Simulation summary

formula & space group & system & theory & remark & result & observed \\
\hline
orthorhombic RbAu$_{2}$PSe$_{4}$ & I222, no. 23 & +2.25% biaxial strain parallel to (001), zero out-of-plane strain & rev-vdW-DF2 & - & hole conductivity effective mass (directional harmonic mean) 0.826 m_0 & - \\
tetragonal Mo-Pt compound MoPt$_{4}$ & I4/m, no. 87 & - & PBEsol & - & N(E) within ~0.2 eV of E$_{F}$ 0.906 states/eV per atom & - \\
rhombohedral vanadium cobalt nickel silicide (VCoNiSi$_{3}$) & R3m, no. 160 & under uniaxial strain of +2.25% in the [1$\bar{1}$00] direction & TASK & - & strong-absorption edge at α = 10 × 10⁴ cm⁻¹ 1.312 eV; optical reflectance for 589 nm light 48.20 %; index of refraction n for 589 nm light 4.434; k at 589 nm 2.170; index of refraction n for 193 nm light 1.983; k at 193 nm 2.448 & - \\
SnO & Pnma & - & r2SCAN+rVV10 & - & bulk modulus B 21 GPa & SnO (P4/nmm): bulk modulus 35 GPa (powder, energy-dispersive X-ray diffraction under pressure) \\
GaAl4B3As8 & Cm & on the lattice of GaAl4B3P8 & PBEsol & - & calculated E$_{gap}$ 0.15 eV & - \\
trigonal ordered Zn$_{0.875}$Mg$_{0.125}$Se$_{0.875}$Te$_{0.125}$ & P3m1, no. 156 & - & PET-OMAD-S (machine-learned potential) & - & enthalpy of formation -0.69 eV per atom & - \\
NiPdZn10 & Imm2 & +1.5% uniaxial strain along [010] & HSE06 & - & cell volume per atom 14.1 Å3/atom & - \\
tetragonal barium molybdenum oxide (BaMoO$_{4}$) & I4$_{1}$/amd, no. 141 & - & r2SCAN+rVV10 & - & enthalpy of formation -2.78 eV per atom & BaMoO4 (I41/a): formation enthalpy -368.5 kcal/mol (298 K) \\
monoclinic Co-Pd-Pt compound Co$_{2}$Pd$_{3}$Pt$_{4}$ & C2/m, no. 12 & at the lattice parameters of Co$_{2}$Pd$_{3}$Ni$_{4}$ & PBEsol+DMFT & - & max. long-lived d moment (PM state) 1.097 Bohr magnetons; highest instantaneous on-site magnetic moment of the d electrons 1.692 Bohr magnetons; mass enhancement m*/m 1.887 & - \\
3R β-CuCNS & R3m & - & PET-MAD-S 1.6 (machine-learned potential) & - & enthalpy of formation 0.08 eV per atom & - \\
V2MoO8 & Cmm2 & -1.5% uniaxial strain along [100] & PBEsol & - & cell volume per atom 12.9 Å3/atom & unstrained V2MoO8 (Cmm2): volume 13.18 Å³/atom (diffraction) \\
monoclinic TaNO & C2/m, no. 12 & +1.5% [100]/[010] shear strain & r2SCAN & doubtful & hole conductivity effective mass (directional harmonic mean) 1.142 m_0 & - \\
tetragonal Hg$_{3}$SeTe$_{2}$ & I$\bar{4}$m2, no. 119 & - & Stillinger-Weber (force field) & without LO-TO splitting & top zone-centre optical mode 203 cm-1 & - \\
monoclinic FeOBr & P2/c, no. 13 & - & B1WC & doubtful & calculated E$_{gap}$ 2.21 eV & - \\
L10 FePt & P4/mmm & at 4 GPa & PBEsol & - & net spin moment 1.58 μ_B/atom & FePt (P4/mmm) at ambient pressure: net moment 1.7 μB/atom \\
Nb3V5Pd & Imm2 & - & PBEsol & - & N(E) within ~0.2 eV of E$_{F}$ 1.011 states/eV per atom & - \\
orthorhombic C$_{5}$H$_{5}$BrClN & Pca2$_{1}$, no. 29 & at 2 GPa & HSE06+D3(BJ) & doubtful: the cell isn't fully relaxed & cell volume per atom 11.1 Å3/atom & C5H5BrClN (Pca21) at ambient pressure: volume 12.89 Å³/atom (297 K, diffraction) \\
thortveitite-type Mn$_{2}$V$_{2}$O$_{7}$ & - & - & r2SCAN & - & lowest optical phonon frequency at Γ (imaginary shown as negative) 80.06 cm-1 & - \\
rhombohedral barium bismuth bromide (Ba$_{2}$BiBr) & R$\bar{3}$m, no. 166 & - & HSE06 & - & cell volume per atom 43.9 Å3/atom & - \\
rhombohedral ordered Ga$_{0.6}$Al$_{0.4}$P$_{0.8}$Sb$_{0.2}$ & R3m, no. 160 & (11$\bar{2}$0) in-plane biaxial strain of -0.75% & HSE06 & - & calculated min. direct gap 0.742 eV; median optical excitation energy 5.194 eV & - \\
rhombohedral Li$_{2}$KAsI$_{6}$ & R$\bar{3}$, no. 148 & - & MACE-MPA-0 (machine-learned potential) & - & enthalpy of formation -1.00 eV per atom & - \\
Pd2Zn3 & P-3m1 & - & BEEF-vdW & - & N(E) within ~0.2 eV of E$_{F}$ 0.369 states/eV per atom & - \\
orthorhombic zinc cadmium telluride (Zn$_{2}$CdTe$_{3}$) & Cmc2$_{1}$, no. 36 & - & HSE06 & - & calculated density 5.591 g/cm3; mean NN distance 2.692 Å; lattice parameter a 13.30 Å; unit cell dimension b 7.683 Å; unit-cell parameter c 7.276 Å; ⟨d⟩ from the Te site to its 4 NNs 2.723 Å & - \\
orthorhombic tantalum vanadium nitride (Ta$_{3}$V$_{3}$N$_{10}$) & Amm2, no. 38 & (001) in-plane biaxial strain of +1% & TM & - & calculated E$_{gap}$ 0.63 eV & - \\
ordered PbS$_{0.5}$Se$_{0.5}$ & - & free-standing 2D crystal, under an in-plane biaxial strain of +1.6% & PBEsol & doubtful & hole conductivity effective mass (directional harmonic mean) 0.205 m_0 & - \\
orthorhombic ordered GeS$_{0.25}$Se$_{0.75}$ & Cmmm, no. 65 & - & r2SCAN & - & enthalpy of formation -0.13 eV per atom & - \\
orthorhombic CoB$_{4}$O$_{7}$ & Cmcm, no. 63 & ferromagnetic & PBEsol & - & cell volume per atom 7.5 Å3/atom & - \\
orthorhombic La-Au-Ga compound La$_{4}$Au$_{3}$Ga & Pmm2, no. 25 & - & r2SCAN+SOC & - & N(E) within ~0.2 eV of E$_{F}$ 0.846 states/eV per atom & - \\
tetragonal Zr$_{8}$C$_{4}$O & P$\bar{4}$m2, no. 115 & - & LDA & - & N(E) within ~0.4 eV of E$_{F}$ 0.553 states/eV per atom & - \\
Sc3RuCo2Ga3 & P-62m & - & SevenNet-l3i5 (machine-learned potential) & without LO-TO splitting & top zone-centre optical mode 281 cm-1 & - \\
KAlTe2 & Immm & - & PBEsol+D3 & doubtful: it includes the strain energy of another functional's geometry & enthalpy of formation -0.68 eV per atom & - \\
C5H8Te3 & C2/c & - & r2SCAN+D3(BJ) & - & average electron effective mass 1.00 m_0 & - \\